DFT results

Calculations on Pb2CdS3 (Immm) with HSE06 yield a calculated direct band gap of 1.781 eV and a mh* (harmonic average over directions) of 0.292 m₀.

Calculations on SnGe12Si3 (P3m1) (+3% biaxial strain in the (0001) plane, other dimensions held) with PET-MAD-S 1.6 (machine-learned potential) yield a strain energy per atom of 19.26 meV atom⁻¹ and a mean in-plane stress σ∥ (positive = tensile) of 4.178 GPa.

Calculations on AgAuCdGeTe4 (I-4) with HSE06 (remark: doubtful: it includes the strain energy of another functional's geometry) yield a formation energy of -0.24 eV atom⁻¹.

Calculations on scheelite-type CaMoO4 (I41/a) (+3% uniaxial strain along [110]) with r2SCAN yield a V/N of 13.1 Å³/atom. Experimentally, unstrained CaMoO4 (I41/a) has a volume of 12.98 Å³/atom (diffraction).

Calculations on In2RaBr6 (R3) with r2SCAN+D3(BJ) (remark: without LO-TO splitting) yield a highest Γ-point phonon frequency of 227 cm-1.

Calculations on Sc2InAlN4 (C2/m) with PET-OMat-S (machine-learned potential) yield an isotropic shear modulus μ (Hill approximation) of 111.5 GPa, a VRH Young's modulus of 280.4 GPa, a Hill-averaged Poisson ratio of 0.257, a longitudinal sound velocity vl (polycrystalline) of 7.983 km/s, a transverse sound velocity vt of the polycrystalline aggregate of 4.563 km/s and an elastic Debye temperature θD of 675.7 K.

With r2SCAN, we obtain for Ga2Cu2Ir2TiHf (P-4m2) a near-Fermi-level density of states (DOS, window half-width ≈ 0.2 eV) of 0.633 states/eV per atom.

Calculations on DyKTe2 (R-3m) with HSE06 yield a maximum atom-resolved spin moment of 4.801 Bohr magnetons.

Calculations on ZnPS3 (C2/m) with r2SCAN+D3(BJ) yield a formation energy of -0.60 eV atom⁻¹.

Calculations on In2AuSrGe (I4mm) ([110] axis strained uniaxially by +0.5%) with HSE06 yield a calculated bandgap of 0.00 eV.

With HSE06, we obtain for HfBa2Se4 (I4/mmm) ((001) plane strained biaxially by +1.5%) a unit-cell edge length a of 5.244 Å, a c of 16.23 Å, a calculated density of 5.723 g/cc, an average nearest-neighbor distance ⟨dNN⟩ of 2.792 Å, a distance from selenium to the closest atom in its first coordination shell of 2.622 Å and a first-shell Se bond distance (max.) of 2.663 Å.

Calculations on AlB4N5 (I-4m2) (at 5 GPa) with HSE06+BSE yield a binding energy of the lowest Q = 0 exciton of 0.386 eV and a refractive index at 589 nm including excitonic effects of 2.148.